DFT results

Experimentally, GaAlO3 (alloy, R-3c) has a band gap of 6.45 eV (film, XPS energy-loss onset). Within GW (G0W0@PBE), rhombohedral GaAlO3 [R3m] is found to have a calculated direct band gap of 5.044 eV.

Within DFT (PBEsol), orthorhombic MnAl2Te4 [Fmm2] is found to have a longest Te–neighbour distance in the first coordination sphere of 2.670 angstrom.

hexagonal ordered Ti0.5Hf0.5N [P-6m2] was studied in DFT (PBE), where its D_calc equals 8.310 g cm⁻³, its nearest-neighbor distance averaged over all atoms equals 2.109 angstrom, its a equals 3.653 angstrom, its unit-cell edge length c equals 4.399 angstrom and its average distance from the Hf site to its 4 nearest neighbors equals 2.132 angstrom.

orthorhombic Ag5CuSn2 [Pmm2] (-1% (100) biaxial strain) was studied in DFT (PBE), where its longest Ag–neighbour distance in the first coordination sphere equals 3.073 angstrom and its out-of-plane strain ε⊥ for the (100) orientation equals 1.202 %.

Measurements on SiC (P63mc) find a formation enthalpy of -66.6 kJ/mol, or -0.345 eV/atom (4H). 4H-SiC [P63mc] (started as P63mc (form 1)) was studied in MACE-MPA-0 (machine-learned potential), where its E_f equals -0.28 eV per atom.

Experiment gives CuCl2 (C2/m) a formation enthalpy of -220.1 kJ/mol (298 K). Within PBE+D3(BJ), trigonal copper(II) chloride (CuCl2) [P-3m1] is found to have an E_f of -0.51 eV per atom.

Within DFT (PBEsol), TaZrSe4 [P2/m] (remark: doubtful: it includes the strain energy of another functional's geometry) is found to have an E_f of -1.06 eV per atom.

Heusler LiAg2Sn was studied in DFT (r2SCAN), where its average DOS within approximately ±0.2 eV of the Fermi level equals 0.227 states/eV per atom and its ⟨vF⟩ equals 12.31 10⁵ m/s.

A two-dimensional (2D) nanosheet of molybdenum trioxide (MoO3) (uniaxial strain of -1% in the sheet plane, transverse to the shortest primitive vector) was studied in HSE03, where its calculated direct band gap equals 3.643 eV.

Experiment gives AgInS2 (chalcopyrite, I-42d) a band gap of 1.91 eV (300 K, direct, unpolarised light, photoconductivity). rhombohedral silver indium sulfide (AgInS2) [R3m] was studied in HSE06@PBE, where its calculated direct band gap equals 1.666 eV.

orthorhombic Ba2NiSi2O7 [P2_12_12] was studied in PBE+U, where its E_f equals -3.05 eV per atom.

SrCaMn2Bi4 [P4mm] was studied in DFT (PBE) (remark: not the ground state), where its a equals 4.593 angstrom, its unit-cell edge length c equals 10.96 angstrom, its D_calc equals 7.707 g cm⁻³, its nearest-neighbor distance averaged over all atoms equals 3.093 angstrom, its shortest Mn–neighbor distance in the first coordination shell equals 2.839 angstrom and its longest Mn–neighbour distance in the first coordination sphere equals 2.841 angstrom.